Computed values

rhombohedral Mg<sub>3</sub>ZnO<sub>4</sub> [R-3m] / HSE06+D3(BJ)-ATM / calculated direct gap E<sub>g</sub>,dir: 4.926 eV
ilmenite-type MgGeO<sub>3</sub>(0001) slab [R-3], film 18.3 angstroms in thickness / r2SCAN / calculated direct gap E<sub>g</sub>,dir: 4.660 eV; vs measured: bulk MgGeO3 (Pbca): optical gap 5.68 eV (polycrystal, 295 K, diffuse reflectance)